Q: What does r2SCAN give for the (100) surface of GePb2 in I-4m2 (4.7 Å film)?
A: The work function Φ is 3.96 eV.

Task: estimate the PBE+D3(BJ) result for monoclinic ordered BeBr1.5Cl0.5 in #8.
Answer: static k value 3.9

Task: estimate the MACE-MPA-0 (machine-learned potential) result for rhombohedral yttrium lutetium oxide (YLuO3) in #161.
Answer: Hill shear modulus 70.07 GPa, modulus of elasticity (Hill average) 181.2 GPa, single-crystal elastic constant C11 266.3 GPa, single-crystal elastic constant C12 130.4 GPa, single-crystal elastic constant C13 89.26 GPa and single-crystal elastic constant C33 194.5 GPa

Q: What does RPBE give for the (110) surface of PdNiAu2 in P4/mmm (4.1 Å film)?
A: The net magnetization is 0.24 μB/atom.

Q: What does HSE03 give for the (110) surface plane of orthorhombic Ga3AsN2 in #36 (10.3-Å-thick slab)?
A: The calculated VBM–CBM gap is 1.90 eV.

Task: estimate the PBEsol result for orthorhombic yttrium aluminum indium nitride (YAl2InN4) in #47 (remark: doubtful: the cell and its end members may not have kept one structure).
Answer: enthalpy of mixing ΔH_mix from the Pmmm end members Y3InN4 and Al3InN4 250.4 meV/atom

Q: What does PBE+D3(BJ) give for trigonal niobium tin sulfide (NbSnS4) in #164?
A: The density of states within about 0.4 eV of the Fermi energy is 0.308 states/eV per atom.

Q: What does r2SCAN+D3(BJ) give for the (100) surface plane of orthorhombic ScLaO3 (11.5-Å-thick slab)?
A: The specific surface energy is 1.48 J/m^2.

Task: estimate the PET-MAD-S 1.6 (machine-learned potential) result for the (100) surface plane of tetragonal intermetallic LiCu3 in #139 (9.1-Å-thick slab).
Answer: specific surface energy 1.35 J/m^2

Task: estimate the PBE result for the (110) surface plane of B33 NiZr (9.4-Å-thick slab).
Answer: density of states within about 0.2 eV of the Fermi energy 0.861 states/eV per atom

Task: estimate the r2SCAN result for cubic ordered AlSb0.25As0.75 in #215.
Answer: Hill shear modulus 41.21 GPa, modulus of elasticity (Hill average) 103.3 GPa, single-crystal elastic constant C11 107.9 GPa, single-crystal elastic constant C12 51.02 GPa, single-crystal elastic constant C44 52.86 GPa and VRH Poisson's ratio 0.254

Q: What does PBE give for an Al_{Ca}^{×} center in orthorhombic ordered Ba0.5Ca0.5Al2 in #47 (24-site supercell, all Δμ = 0 relative to the elemental phases)?
A: The formation energy E_f is 1.81 eV.

Task: estimate the rVV10 result for rhombohedral GeI2 in #166.
Answer: calculated VBM–CBM gap 1.86 eV
In the lab, GeI2 (P-3m1) shows a band gap of 2.59 eV (optical measurement).

Task: estimate the PBEsol result for the (100) surface of MoGaAs in I4mm (4.9 Å film).
Answer: work function Φ 4.68 eV

Task: estimate the PBEsol result for a V_{C}^{×} center (site 1 of 2) in rhombohedral Hf4C3N in #166 (32-site supercell, all Δμ = 0 relative to the elemental phases).
Answer: formation energy E_f 2.00 eV

Q: What does PET-OMat-S (machine-learned potential) give for tetragonal Zn5S2Se2Te in #119?
A: The single-crystal elastic constant C44 is 36.80 GPa, the VRH Poisson's ratio is 0.291, the polycrystalline longitudinal sound velocity is 4.413 km/s, the transverse wave speed cT in a polycrystalline solid is 2.397 km/s and the elastic-constant Debye temperature TD is 278.8 K.